First-principles data

Compound & Symmetry & Case & Theory & Result & experimental value \\
\hline
Mo-Ag-Co compound Mo2Ag3Co3 & Amm2 & +3% uniaxial strain along [010] & DFT (PBEsol) & a-axis lattice constant 4.293 angstrom; lattice constant b 5.505 angstrom; cell length c 9.542 angstrom; mass per unit volume 10.20 g/cm^3; average nearest-neighbor distance 2.483 angstrom; shortest center-to-vertex distance in the Mo coordination polyhedron 2.311 angstrom & - \\
MgRuNi2C (magnesium ruthenium nickel carbide) & P4/mmm & - & DFT (r2SCAN) & density of electronic states g(E) within roughly 0.2 eV on either side of the Fermi level 0.252 states/eV per atom; Hill shear modulus 103.3 GPa; polycrystalline Young's modulus (Hill) 265.5 GPa; single-crystal elastic constant C11 348.3 GPa; single-crystal elastic constant C12 118.7 GPa; single-crystal elastic constant C13 111.4 GPa & - \\
Zr-Fe-Ir compound Zr2FeIr & P4/mmm & spins parallel & DFT (PBEsol) & a-axis lattice constant 4.520 angstrom; cell length c 3.251 angstrom; mass per unit volume 10.76 g/cm^3; average nearest-neighbor distance 2.784 angstrom & - \\
P & Pa-3 & at 3 GPa & rev-vdW-DF2 & mean atomic volume 14.2 Å^3/atom & P (Cmce) at ambient pressure: volume 19.03 Å³/atom (293 K, diffraction) \\
Cr-Au compound CrAu5 & C2/m & +2% uniaxial strain along [001], other dimensions held & DFT (PBEsol) & density of electronic states g(E) within roughly 0.4 eV on either side of the Fermi level 0.441 states/eV per atom; maximum site-projected spin moment 3.558 μ_B; σ (uniaxial, tension positive) 4.184 GPa & - \\
Ta-Nb compound Ta5Nb4 & I4/mmm & -1.5% uniaxial strain along [001] & DFT (r2SCAN) & mean atomic volume 18.0 Å^3/atom & - \\
Fe2CoCuB4 (iron cobalt copper boride) & Imm2 & -2.4% uniaxial strain along [100] & DFT (PBEsol) & a-axis lattice constant 2.829 angstrom; lattice constant b 3.006 angstrom; cell length c 14.66 angstrom; mass per unit volume 7.388 g/cm^3; average nearest-neighbor distance 1.940 angstrom; shortest center-to-vertex distance in the Fe coordination polyhedron 2.002 angstrom & - \\
V-Mo compound V3Mo2 & R-3m & -3% uniaxial strain along [11-20] & DFT (r2SCAN) & a-axis lattice constant 4.257 angstrom; cell length c 13.76 angstrom; mass per unit volume 8.136 g/cm^3; average nearest-neighbor distance 2.555 angstrom; shortest center-to-vertex distance in the V coordination polyhedron 2.549 angstrom; distance from V to its farthest first-shell neighbor 3.071 angstrom & - \\
Hf2Pt3Si4 (hafnium platinum silicide) & P-3m1 & - & N12 & spectral reflectance at 589 nm 45.49 %; refractive index n (λ = 589 nm) 3.616; optical extinction coefficient at a wavelength of 589 nm 2.286; refractive index n (λ = 193 nm) 2.281; optical extinction coefficient at a wavelength of 193 nm 2.042 & - \\
C6H7NO3 & P21/m & at 3 GPa & HSE03 & computed Eg 3.67 eV & - \\
L12 PdCu3 & Pm-3m & +1% uniaxial strain along [001] & vdW-DF & density of electronic states g(E) within roughly 0.2 eV on either side of the Fermi level 0.353 states/eV per atom; ⟨vF⟩ 7.491 10⁵ m/s & - \\
Sb2S3 & R-3c & - & DFT (PBEsol) & mean atomic volume 26.0 Å^3/atom & Sb2S3 (Pnma): volume 24.22 Å³/atom (128 K, diffraction) \\